Crystal & Space group & Case & Method & Remark & Cell volume per atom [Å^3/atom] & experiment \\
\hline
Ge & Cmcm & - & Tersoff (force field) & - & 25.0 & Ge (Fd-3m): volume 22.63 Å³/atom (diffraction) \\
Mo4SSe7 & No. 156 & -2.4% biaxial strain parallel to (0001) & GFN1-xTB (tight binding) & doubtful: it relaxed to a cell whose proportions differ from the given one's by over 8% & 19.1 & - \\
chalcopyrite silver indium disulfide & - & +1% biaxial strain parallel to (110) & PET-OMat-S (machine-learned potential) & - & 25.5 & unstrained AgInS2 (I-42d): volume 24.16 Å³/atom (diffraction) \\
barium metaantimonate (BaSb2O6) & No. 162 & -2.4% biaxial strain parallel to (11-20) & GGA-PBEsol & - & 15.3 & unstrained BaSb2O6 (P-31m): volume 15.59 Å³/atom (294 K, diffraction) \\
Ga2AlN3 & P3m1 & at 3 GPa & GGA-PBEsol & - & 10.9 & - \\
HfZr2SnS8 & No. 8 & - & PBE+D3(BJ) & - & 22.1 & - \\
Al2In2BiAs2Sb & Pmm2 & -1% uniaxial strain along [010] & DFT-LDA & - & 28.2 & - \\
Ag2AlGaSe4 & No. 82 & - & r²SCAN & - & 24.7 & - \\
In5Sb3As2 & I-4m2 & -2.25% biaxial strain in the (001) plane & vdW-DF2 & - & 36.7 & - \\
HfTi3O8 & No. 8 & +1.2% biaxial strain parallel to (010) & SevenNet-l3i5+D3(BJ) (machine-learned potential) & - & 12.8 & - \\
SrTaNO2 & No. 25 & - & GGA-PBEsol & - & 13.1 & - \\
MgZnO2 & No. 65 & +1.6% biaxial strain parallel to (001) & PET-OMAD-S (machine-learned potential) & - & 12.6 & - \\
cobalt(II,III) sulfide (Co3S4) & No. 227 & - & PET-OMat-S (machine-learned potential) & - & 14.3 & volume 14.84 Å³/atom (diffraction) \\
hexagonal LaCl3 & P63/m & - & MACE-MPA-0 (machine-learned potential) & - & 27.4 & - \\
TaNbMo2S8 & No. 6 & uniaxial strain ε = -3.6% along [010] & rVV10 & - & 18.7 & - \\
Ca3CdF8 & No. 65 & uniaxial strain ε = -2% along [001] & SevenNet-l3i5 (machine-learned potential) & - & 13.9 & - \\